DFT results

- Ni2ZnPb [Fm-3m]: PBEsol lowest optical-branch frequency at the BZ center (negative for an imaginary mode) 114.0 cm^-1
- In2Ga3Sb5 [I-4m2], +2.4% biaxial strain in the (001) plane, other dimensions held: vdW-DF-cx average in-plane stress (σxx + σyy)/2 (tensile > 0) 2.154 GPa
- Pt2Pb7Sn [Cm], -0.5% biaxial strain in the (001) plane: PBEsol V/N 26.3 Å^3/atom
- MoSi7C8 [R3m], at 6 GPa: BLYP density of states within about 0.4 eV of the Fermi energy 0.141 states/eV per atom
- L12 HfRh3, -1.2% biaxial strain in the (001) plane: SevenNet-l3i5 (machine-learned potential) strain energy 3.303 meV per atom, average in-plane stress (σxx + σyy)/2 (tensile > 0) -2.923 GPa
- Bi2FeAlO6 [R3], +1% uniaxial strain along [0001]: MACE-MPA-0 (machine-learned potential) strain energy 0.611 meV per atom, uniaxial stress (+ tensile, − compressive) 1.562 GPa
- Ga3ScO6 [R-3], R-3 order with 29% unlike pairs: r²SCAN theoretical density 5.733 g cm⁻³, avg. NN distance rNN 1.941 Å, unit-cell edge length a 5.072 Å, unit cell dimension c 27.31 Å
- BN [Fmm2], -2.4% uniaxial strain along [100]: rev-vdW-DF2 V/N 8.8 Å^3/atom; vs experimental value: unstrained BN (F-43m): volume 5.91 Å³/atom (diffraction)
- Cd2OS [P3m1]: PBEsol E_f -0.74 eV atom⁻¹
- Ba3ZrTi2O9 [Pmm2], -2.4% uniaxial strain along [010]: PET-OMat-S (machine-learned potential) strain energy 5.500 meV per atom, uniaxial stress (+ tensile, − compressive) -5.099 GPa
- Fe2CoPdNi4 [Pmmm], -2.25% uniaxial strain along [010]: PBEsol density of states within about 0.2 eV of the Fermi energy 0.710 states/eV per atom, spin polarization around the Fermi energy -58.66 %, highest spin magnetic moment among all atomic sites 2.834 Bohr magnetons, strain energy 3.712 meV per atom, uniaxial stress (+ tensile, − compressive) -4.591 GPa
- SnPb3S2Se2, nanosheet: PBE E_f -0.46 eV atom⁻¹
- TiAsCl [P3m1], -1% biaxial strain in the (0001) plane: LDA (remark: without LO-TO splitting) highest optical phonon frequency at Γ 330 cm^-1
- CoNiAl2 [P4/mmm]: PBEsol density of states within about 0.2 eV of the Fermi energy 0.616 states/eV per atom, average Fermi velocity 4.045 10⁵ m/s, spin polarization around the Fermi energy -1.78 %, highest spin magnetic moment among all atomic sites 0.340 Bohr magnetons
- Sc2AlN3 [C2/m]: PBEsol computed smallest direct gap 1.213 eV
- Ti2MoNbRu4 [Pmmm], -2.4% biaxial strain in the (100) plane: PBE V/N 14.6 Å^3/atom
- TiMoS2Te2 [P-6m2], +0.75% biaxial strain in the (0001) plane: PBE+D3(BJ) magnetic moment 0.04 μB per atom
- hexagonal close-packed rhodium: GFN1-xTB (tight binding) lowest optical-branch frequency at the BZ center (negative for an imaginary mode) 91.73 cm^-1
- BiInS3, nanosheet: LDA VBM depth below vacuum 6.68 eV
- PdTiSi2 [Pmn2_1], on the lattice of PdNiSi2: r²SCAN density of states within about 0.2 eV of the Fermi energy 0.359 states/eV per atom
- MnZnO3 [R32], +1.5% biaxial strain in the (0001) plane: r²SCAN magnetic moment 0.00 μB per atom
- GeSnSe4, nanosheet, +0.8% biaxial strain in its plane: PBE0@PBE computed smallest direct gap 1.624 eV
- Sr2ZrRuO6 [I4/m]: LDA magnetic moment 0.20 μB per atom
- SiC (silicon carbide) [P-6m2]: GFN1-xTB (tight binding) V/N 11.7 Å^3/atom; vs experimental value: SiC (R3m): volume 10.36 Å³/atom (diffraction)